Calculated properties

rev-vdW-DF2 predicts that a sheet of GeSb2SeTe3 (R3m) (1 layer) (remark: doubtful) has an electron affinity χ of 4.50 eV.

As measured, CuI (F-43m) has an electron affinity of 3 eV. PBEsol gives a (110)-oriented surface of gamma-cuprous iodide (F-43m, No. 216) (6.3 Å thin film) an electron affinity χ of 4.02 eV.

In the lab, GeS (Pnma) shows an electron affinity of 4.11 eV (photoemission ionisation energy minus band gap). rVV10 gives a nanosheet of orthorhombic germanium(II) sulfide (Pnma, No. 62) (N = 2 layers) an electron affinity χ of 3.55 eV.

rev-vdW-DF2 predicts that a nanosheet of Sc2Ge2S5 (P-3m1, No. 164) (1 layer thick) has an electron affinity χ of 5.19 eV.

r2SCAN predicts that a (100)-oriented surface of CdBiS2Br (C2/m, No. 12) (13.2 Å thin film) has an electron affinity χ of 4.28 eV.

HSE06@PBE gives a nanosheet of ordered W0.5Mo0.5Te2 (Pmma, No. 51) (1 layer thick) an electron affinity χ of 3.38 eV.

As measured, BN (cubic, F-43m) has an electron affinity of -0.3 eV. PBE predicts that the (110) surface of BN (F-43m) (9.0 Å film) has an electron affinity χ of 4.35 eV.

r2SCAN gives a (110)-oriented surface of zincblende Si0.5Ge0.5 (H-capped slab of thickness 11.7 Å) an electron affinity χ of 3.37 eV.

HSE06@PBE predicts that a sheet of ZrSnSSe3 (Cm) (1 layer) has an electron affinity χ of 4.86 eV.

PBEsol predicts that the (010) surface of HfTiO4 (Pc) (4.7 Å film) has an electron affinity χ of 4.01 eV.

LDA predicts that a (110)-oriented film of BaTe (barium monotelluride) (approximately 10 Å thick, with Pb on the outermost Ba sites) has an electron affinity χ of 4.80 eV.

PBE predicts that the (100) surface of BaTeS2 (P-421m) (14.4 Å film) has an electron affinity χ of 3.99 eV.

HSE06@PBE predicts that a (11-20)-oriented surface of MgHgZnS3 (P3m1, No. 156) (4.0 Å thin film) has an electron affinity χ of 3.23 eV.

HSE06 predicts that V(Se)^{×} in a sheet of PtSe2 (platinum(IV) selenide) (36-atom host supercell) (remark: doubtful) has an electron affinity χ of 4.66 eV.

PBE predicts that the (11-20) surface of B2NP (R3m) (5.8 Å film) has an electron affinity χ of 4.20 eV.

PBEsol predicts that a (100)-oriented surface of orthorhombic zinc silicon nitride (10.5 Å thin film) has an electron affinity χ of 3.56 eV.

HSE06@PBE predicts that a (11-20)-oriented surface of Mg2AsI (R3m, No. 160) (11.2 Å thin film) has an electron affinity χ of 3.48 eV.

When SnSe2 (P-3m1) is measured, the electron affinity is 5.18 eV (n-type). PBE+D3 gives a sheet of 1T-SnSe2 (P-3m1) (1 layer) an electron affinity χ of 5.24 eV.

PBEsol predicts that a (11-20)-oriented surface of ordered Ge0.5SiSn0.5C (P3m1, No. 156) (7.0 Å thin film) has an electron affinity χ of 4.31 eV.

LDA gives a nanosheet of ordered GaTe0.5Se0.5 (Cm, No. 8) (N = 2 layers) (remark: doubtful) an electron affinity χ of 4.56 eV.

LDA gives a (110)-oriented film of CsI (caesium iodide) (approximately 10 Å thick, with Tl on the outermost Cs sites) an electron affinity χ of 4.02 eV.

PBE predicts that the (010) surface of RbAgHfTe3 (P21/m) (4.2 Å film) has an electron affinity χ of 3.72 eV.

PBEsol predicts that a (001)-oriented surface of PtSnS (P213, No. 198) (9.2 Å thin film) has an electron affinity χ of 4.58 eV.

PBE+D3(BJ) gives a (101)-oriented surface of Bi2O2Te (bismuth oxytelluride) (I4/mmm, No. 139) (11.3 Å thin film) an electron affinity χ of 3.49 eV.

WC gives a (10-10)-oriented surface of AuScO2 (P63/mmc, No. 194) (5.6 Å thin film) an electron affinity χ of 3.00 eV.

PW91 gives a nanosheet of ordered GeS0.5Se0.5 (P21/m, No. 11) (N = 2 layers) an electron affinity χ of 3.52 eV.

PBEsol predicts that a (100)-oriented surface of In2GaAs3 (I-4m2, No. 119) (6.3 Å thin film) has an electron affinity χ of 4.67 eV.

In the lab, CdTe (zinc blende, F-43m) shows an electron affinity of 4.28 eV (300 K). PBE+D3 predicts that a (110)-oriented surface of zincblende cadmium(II) telluride (F-43m, No. 216) (11.5 Å thin film) has an electron affinity χ of 3.86 eV.

In the lab, SiO2 (phase not stated) shows an electron affinity of 0.9 eV. r2SCAN predicts that a (001)-oriented surface of alpha-cristobalite silicon dioxide (12.4 Å thin film) has an electron affinity χ of 4.13 eV.

PBE gives a sheet of BP (P63/mmc) (2 layers) an electron affinity χ of 4.65 eV.

HSE06@PBE predicts that a (11-20)-oriented surface of YTeCl (P63mc, No. 186) (6.4 Å thin film) has an electron affinity χ of 2.83 eV.

revPBE gives a (111)-oriented surface of elemental silicon-I (H-capped slab of thickness 9.4 Å) an electron affinity χ of 3.62 eV.